Simulation summary

According to r²SCAN, akimotoite (MgSiO3) [R-3] has a volume of 8.7 Å³ per atom. As measured, it has a volume of 8.75 Å³/atom (diffraction).

According to r²SCAN, Ti3Mo3Te2Se5S5 [Cm] has a density of 5.12 g/cm³, an energy above competing phases of 26 meV/atom, a cohesive energy of 4.51 eV/atom and a states at Fermi level of 0.19 per eV per atom.

At the HSE06 level, Zn2PCl [P2_12_12_1] shows a calculated band gap of 3.18 eV.

According to r²SCAN, the (001) surface of BaMgSn [P4/nmm] has a surface energy of 0.30 J/m².